Task: estimate the r2SCAN meta-GGA result for Ta2TiGe6 in C222, #21 (uniaxial strain ε = +0.8% along [001]) (remark: doubtful).
Answer: strain-induced change in total energy 0.931 meV/atom

In the lab, unstrained AgGaO2 (β, cristobalite structure, Pna21) shows a band gap of 2.18 eV.
Q: What does r2SCAN meta-GGA give for alpha-AgGaO2 in R-3m (+1.5% biaxial strain in the (0001) plane)?
A: The theoretical Eg^dir is 2.296 eV.

In experiments on unstrained CoMnGe (Ni2In type, P63/mmc), the saturation moment per atom is 0.9 μB.
Task: estimate the r2SCAN meta-GGA result for CoMnGe in P6_3/mmc, #194 (uniaxial strain ε = -2.25% along [11-20]).
Answer: net magnetization 1.44 μB/atom

Q: What does optB88-vdW give for GaTlF6 in R-3, #148 (-1.5% biaxial strain parallel to (0001))?
A: The theoretical Eg is 2.83 eV.

Task: estimate the HSE06+BSE result for SrPbNb4O12 in P2/m (on the lattice of BaSrNb4O12).
Answer: electron–hole binding energy of the lowest direct excitonic state 0.581 eV and index of refraction n at a wavelength of 589 nm accounting for electron-hole attraction 2.406

Task: estimate the r2SCAN meta-GGA result for ScPd5Al4 in P4/mmm.
Answer: ΔHf -0.91 eV atom⁻¹

Task: estimate the DFT (PBEsol) result for CdCrO6I in P-31c, #163 (spin polarisation off).
Answer: energy difference ΔE relative to the ferromagnetically initialised solution 318.2 meV per Cr atom

Task: estimate the rSCAN result for RhAs in P6_3/mmc, #194.
Answer: N(E) within ~0.2 eV of EF 0.556 states/eV per atom and average band velocity magnitude at EF 6.183 10⁵ m/s

Task: estimate the HSE06 hybrid DFT result for ZnAg2Ti2F14 in C2/m, #12.
Answer: ΔHf -2.57 eV atom⁻¹

Task: estimate the EAM (force field) result for NiPtCo5Fe5 in Imm2, #44 (-0.5% biaxial strain parallel to (001)).
Answer: strain-induced change in total energy 0.254 meV/atom and mean in-plane stress (negative in compression) -0.709 GPa

Q: What does r2SCAN meta-GGA give for TiTa2Si3C6 in P3m1, #156?
A: The lattice parameter a is 3.209 angstrom, the c-axis length is 16.23 angstrom, the ρ is 6.494 g/cm3 and the mean nearest-neighbour (NN) spacing is 1.956 angstrom.

Task: estimate the HSE06 hybrid DFT result for MgSc2Se4 in I-4.
Answer: second-order elastic constant C33 33.90 GPa, second-order elastic constant C44 13.28 GPa, ν (Hill average) 0.327, polycrystalline longitudinal sound velocity 3.238 km s⁻¹, vt (polycrystal) 1.643 km s⁻¹ and Debye temperature derived from elastic moduli 176.7 K

Q: What does DFT (PBEsol) give for Sr3HfZrO7 in I4mm?
A: The V/N is 14.6 Å^3/atom.

Q: What does PET-OMat-S (machine-learned potential) give for TlMg5Ag4 in P4/mmm, #123 (+3% biaxial strain parallel to (001))?
A: The strain-induced change in total energy is 7.011 meV/atom and the mean in-plane stress (negative in compression) is 1.842 GPa.

Task: estimate the r2SCAN meta-GGA result for GeSi2O6 in C222, #21 (-1.6% biaxial strain parallel to (001)).
Answer: strain-induced change in total energy 3.104 meV/atom and mean in-plane stress (negative in compression) -2.039 GPa

Experiment gives InS (Pnnm) at ambient pressure a volume of 23.29 Å³/atom (diffraction).
Task: estimate the rSCAN result for InS in Fm-3m, #225 (at p = 1.5 GPa).
Answer: V/N 21.8 Å^3/atom

Task: estimate the r2SCAN meta-GGA result for InTi3O in Cmcm, #63 (at p = 6 GPa).
Answer: theoretical Eg 0.00 eV

Q: What does DFT-LDA give for Kr in Fm-3m, #225 (+1% biaxial strain parallel to (111)) (remark: doubtful)?
A: The hole conductivity effective mass (directional harmonic mean) is 2.800 mₑ.

Q: What does MACE-MPA-0 (machine-learned potential) give for NbV4 in R-3m, #166?
A: The softest optical mode frequency at q = 0 (negative if unstable) is 181.2 1/cm.

Task: estimate the SOGGA result for Si5Ge6C in P3m1, #156 (uniaxial strain ε = +1.5% along [0001]).
Answer: V/N 19.8 Å^3/atom

Task: estimate the TM result for CuCoTi in I4mm, #107 (at p = 7.5 GPa).
Answer: net magnetization 0.18 μB/atom

Task: estimate the r2SCAN meta-GGA result for PbSn4SiN2 in P2/m, #10.
Answer: V/N 20.0 Å^3/atom

Q: What does r2SCANh give for Mo3Se4Te2 in P3m1 (at 1 GPa)?
A: The theoretical Eg is 1.08 eV.

Q: What does MGGAC give for SnMgF6 in P312, #149?
A: The electron effective mass m* is 0.63 mₑ.